First-principles data

Within PBEsol, Cd2Mg2STe2Se (space group Amm2) is found to have a longitudinal sound velocity v_l (polycrystalline) of 3.746 km/s, an aggregate shear-wave velocity V_S of 1.762 km/s and a θ_D from elastic constants of 191.6 K.
ordered LiTa1.5Nb1.5O8 (space group #5) was studied in PBEsol, where its longitudinal sound velocity v_l (polycrystalline) equals 5.347 km/s, its aggregate shear-wave velocity V_S equals 3.028 km/s and its θ_D from elastic constants equals 445.2 K.
Cs6OTe2 (space group Fm-3m) was studied in MACE-MPA-0 (machine-learned potential), where its longitudinal sound velocity v_l (polycrystalline) equals 2.008 km/s, its aggregate shear-wave velocity V_S equals 0.934 km/s and its θ_D from elastic constants equals 88.41 K.
Within PBEsol, LaPdZn2Al intermetallic (space group #44) is found to have a longitudinal sound velocity v_l (polycrystalline) of 4.083 km/s, an aggregate shear-wave velocity V_S of 1.753 km/s and a θ_D from elastic constants of 220.3 K.
Within PBEsol, Ca10CuAg intermetallic (space group #139) is found to have a longitudinal sound velocity v_l (polycrystalline) of 3.994 km/s, an aggregate shear-wave velocity V_S of 2.189 km/s and a θ_D from elastic constants of 224.1 K.
Sc2Pd2Zn (space group Immm) was studied in PBEsol, where its longitudinal sound velocity v_l (polycrystalline) equals 4.879 km/s, its aggregate shear-wave velocity V_S equals 2.290 km/s and its θ_D from elastic constants equals 295.1 K.
ordered Al0.2Ga0.8Sb0.4As0.6 (space group #8) was studied in PET-OMAD-S (machine-learned potential), where its longitudinal sound velocity v_l (polycrystalline) equals 4.450 km/s, its aggregate shear-wave velocity V_S equals 2.558 km/s and its θ_D from elastic constants equals 289.5 K.
Sc2TeSe (space group R-3m) was studied in PBEsol, where its longitudinal sound velocity v_l (polycrystalline) equals 4.799 km/s, its aggregate shear-wave velocity V_S equals 2.584 km/s and its θ_D from elastic constants equals 306.7 K.
Within PBEsol, CsVS2 (cesium vanadium sulfide) (space group #15) is found to have a longitudinal sound velocity v_l (polycrystalline) of 3.035 km/s, an aggregate shear-wave velocity V_S of 1.622 km/s and a θ_D from elastic constants of 175.9 K.
Within LDA, cubic magnesium germanide is found to have a longitudinal sound velocity v_l (polycrystalline) of 6.016 km/s, an aggregate shear-wave velocity V_S of 3.754 km/s and a θ_D from elastic constants of 448.6 K. When it is measured, the Debye temperature is 488 K (calorimetric, specific heat).
FeZn2Cu (space group P4/mmm) was studied in PBEsol, where its longitudinal sound velocity v_l (polycrystalline) equals 5.064 km/s, its aggregate shear-wave velocity V_S equals 2.522 km/s and its θ_D from elastic constants equals 367.2 K.
ZrPt7 intermetallic (space group #225) was studied in MACE-MPA-0 (machine-learned potential), where its longitudinal sound velocity v_l (polycrystalline) equals 4.160 km/s, its aggregate shear-wave velocity V_S equals 1.911 km/s and its θ_D from elastic constants equals 253.0 K.
Ti3Ge (space group Pm-3n) was studied in PET-OMAD-S (machine-learned potential), where its longitudinal sound velocity v_l (polycrystalline) equals 5.671 km/s, its aggregate shear-wave velocity V_S equals 3.003 km/s and its θ_D from elastic constants equals 401.6 K.
Within EAM (force field), Ti6CuPd intermetallic (space group #200) is found to have a longitudinal sound velocity v_l (polycrystalline) of 4.937 km/s, an aggregate shear-wave velocity V_S of 1.993 km/s and a θ_D from elastic constants of 260.9 K.
AgAlSiTe2Se2 (space group #5) was studied in PBEsol, where its longitudinal sound velocity v_l (polycrystalline) equals 3.464 km/s, its aggregate shear-wave velocity V_S equals 1.938 km/s and its θ_D from elastic constants equals 214.7 K.
ZnInAlSe3S (space group P1) was studied in PBEsol, where its longitudinal sound velocity v_l (polycrystalline) equals 3.820 km/s, its aggregate shear-wave velocity V_S equals 2.168 km/s and its θ_D from elastic constants equals 247.4 K.
Within PBEsol, Cd6Se3TeS2 (space group P31m) is found to have a longitudinal sound velocity v_l (polycrystalline) of 3.653 km/s, an aggregate shear-wave velocity V_S of 1.677 km/s and a θ_D from elastic constants of 185.6 K.
Within PBEsol, ordered Mg0.75Zn0.25Se (space group #215) is found to have a longitudinal sound velocity v_l (polycrystalline) of 4.457 km/s, an aggregate shear-wave velocity V_S of 2.136 km/s and a θ_D from elastic constants of 243.9 K.
Within PBEsol, Fr2MnI5Cl (space group #107) is found to have a longitudinal sound velocity v_l (polycrystalline) of 1.766 km/s, an aggregate shear-wave velocity V_S of 0.986 km/s and a θ_D from elastic constants of 96.35 K.
Ba2Rh2Zn intermetallic (space group #71) was studied in PBEsol, where its longitudinal sound velocity v_l (polycrystalline) equals 3.249 km/s, its aggregate shear-wave velocity V_S equals 1.542 km/s and its θ_D from elastic constants equals 180.6 K.
Within PBEsol, Ba3SrAsBiO (space group #44) is found to have a longitudinal sound velocity v_l (polycrystalline) of 3.382 km/s, an aggregate shear-wave velocity V_S of 1.903 km/s and a θ_D from elastic constants of 196.9 K.
Ti2VW intermetallic (space group #225) was studied in PET-OMat-S (machine-learned potential), where its longitudinal sound velocity v_l (polycrystalline) equals 4.421 km/s, its aggregate shear-wave velocity V_S equals 1.635 km/s and its θ_D from elastic constants equals 220.1 K.
Within PBEsol, Ba3Cu2AgO6 (space group C2/m) is found to have a longitudinal sound velocity v_l (polycrystalline) of 5.132 km/s, an aggregate shear-wave velocity V_S of 2.838 km/s and a θ_D from elastic constants of 379.6 K.
Within PBEsol, InGaAl4P2As4 (space group #8) is found to have a longitudinal sound velocity v_l (polycrystalline) of 5.630 km/s, an aggregate shear-wave velocity V_S of 3.160 km/s and a θ_D from elastic constants of 369.5 K.